Simulation summary

According to MS2, Hf2Ag (Cmcm) (remark: doubtful: it includes the strain energy of another functional's geometry) has an E_f of 0.08 eV per atom. According to LDA, Ti3Mo3C4Si2 (P3m1) has a calculated band-gap energy of 0.00 eV. According to revPBE, delta-HfN (remark: without LO-TO splitting) has a highest optical phonon frequency at Γ of 470 1/cm. According to PET-OMat-S (machine-learned potential), Ti4WCN4 (P3m1) has an E_f of -1.06 eV per atom. At the MACE-MPA-0+D3(BJ) (machine-learned potential) level, SiCl3 (C2/m) ([010], [100] shear strain component = +4.5%) (remark: without LO-TO splitting) shows a highest optical phonon frequency at Γ of 602 1/cm. At the SevenNet-0 (machine-learned potential) level, La2YLuO6 (P3m1) (P3m1 order with 20% unlike pairs) shows an atomic volume of 14.9 Å³ per atom. According to LDA, Mn2AgAl (P4/mmm) (spins alternating (100) planes) has an electronic density of states near the Fermi level (within about 0.4 eV) of 0.870 states/eV per atom, a maximum local spin moment of 2.459 μ_B and an E − E_FM (FM-initialized reference) of 29.19 meV per Mn atom. According to SevenNet-l3i5 (machine-learned potential), Ti3NbN4 (Pm-3m) has an incompressibility of 301 GPa. At the HSE06 level, a nanosheet of ordered ZrNCl0.5Br0.5 (remark: doubtful) shows an E_vac − E_VBM of 7.34 eV. According to WC, 3C-AlN has a calculated lowest direct bandgap of 4.239 eV. Experimentally, AlN (F-43m) has a smallest direct gap of 5.93 eV (film, spectroscopic ellipsometry). At the PBEsol level, NbTi3O8 (C2/m) (+1.2% (001) biaxial strain) shows an E_strain of 2.904 meV per atom and an average in-plane normal stress (+ tensile, − compressive) of 3.598 GPa. According to BLYP, Hf4CN3 (I4/mmm) (at 16 GPa) has an electronic density of states near the Fermi level (within about 0.2 eV) of 0.245 states/eV per atom. According to rev-vdW-DF2, Pd3P2S8 (P-3m1) (+3% uniaxial strain along [1-100], other dimensions held) has an effective mass of electrons of 0.97 mₑ. At the LAK level, Ni3PdInBi (P3m1) (remark: doubtful: it includes the strain energy of another functional's geometry) shows an E_f of 0.17 eV per atom. According to GFN1-xTB (tight binding), GeSiC (Imm2) (+1% (001) biaxial strain) has an E_strain of 1.853 meV per atom and an average in-plane normal stress (+ tensile, − compressive) of 2.002 GPa. At the PBE level, Nb2Co12P7 (P-6) shows an E_f of -0.66 eV per atom. According to PBE+D3, MgCdZnO3 (Cm) (remark: doubtful) has a hole eff. mass (directional harmonic avg.) of 0.547 mₑ. At the PBEsol level, NaCdSb (Pnma) shows an atomic volume of 26.3 Å³ per atom. According to PBE, ordered Cd0.5Zn0.5O (P4/mmm) (remark: without LO-TO splitting) has a highest optical phonon frequency at Γ of 453 1/cm. At the LDA level, AgLiMnS2 (I-4m2) (remark: not the ground state) shows an atomic volume of 15.8 Å³ per atom. According to rev-vdW-DF2, CdI2-type FeI2 has an E_f of -0.36 eV per atom. Measurements on it find a formation enthalpy of -27 kcal/mol (298 K). At the PBE level, Ti2VC3 (I4/mmm) shows an electronic density of states near the Fermi level (within about 0.2 eV) of 0.358 states/eV per atom. According to PBEsol, CuCdSe2 (R3m) has an atomic volume of 23.6 Å³ per atom. At the r2SCAN level, YLuAl2O6 (I-42m) (constrained to the LaLuAl2O6 lattice) shows an average nearest-neighbor distance ⟨d_NN⟩ of 1.987 angstrom and an average distance from the Y site to its 12 nearest neighbors of 2.654 angstrom. According to PBE, BaCO3 (Pnma) has a D_calc of 3.792 g/cc, an average nearest-neighbor distance ⟨d_NN⟩ of 1.574 angstrom, a lattice constant a of 7.673 angstrom, a unit-cell edge length b of 9.492 angstrom, a unit-cell edge length c of 4.746 angstrom and an average distance from the Ba site to its 6 nearest neighbors of 2.730 angstrom. Measurements on BaCO3 (Pnma) find a density of 4.3 g/cm³ (synthetic) and a = 6.436, b = 5.31, c = 8.912 Å (298 K, diffraction, on the paper's own axes). At the MACE-MPA-0 (machine-learned potential) level, YAlN2 (P4/mmm) (constrained to the YScN2 lattice) (remark: without LO-TO splitting) shows a highest optical phonon frequency at Γ of 499 1/cm. At the PBEsol level, Ba2ZrTiO6 (P4/mmm) (-2% uniaxial strain along [001]) shows an atomic volume of 13.4 Å³ per atom. According to PBE0, Bi3Sb5 (R3m) (+1.5% (0001) biaxial strain) (remark: doubtful: the step to a band edge, which was taken from another method's bands, may not hold here) has a calculated lowest direct bandgap of 1.015 eV. At the LDA level, ordered Si0.5Ge0.25Sn0.25 (Pmma) (uniaxial strain ε = -0.8% along [100]) shows a lattice constant a of 3.969 angstrom, a unit-cell edge length b of 4.060 angstrom, a unit-cell edge length c of 11.55 angstrom, a D_calc of 4.415 g/cc, an average nearest-neighbor distance ⟨d_NN⟩ of 2.434 angstrom and a shortest Si nearest-neighbour distance of 2.377 angstrom. At the MACE-MPA-0 (machine-learned potential) level, Zn3CS (Pmmm) (remark: doubtful: it relaxed to a cell whose proportions differ from the given one's by over 8%) shows an incompressibility of 54 GPa. At the PBEsol level, CuY3S3TeSe (P-6) (remark: doubtful) shows a hole eff. mass (directional harmonic avg.) of 0.790 mₑ. At the optB88-vdW level, HfMoN2 (P-3m1) (remark: doubtful) shows an avg. Fermi velocity v_F of 3.481 10⁵ m/s.